Calculated properties

* A-type Ce2O3: SCAN volume 15.6 Å^3/atom; vs observed: Ce2O3 (P321): volume = 15.80 Å³/atom (diffraction)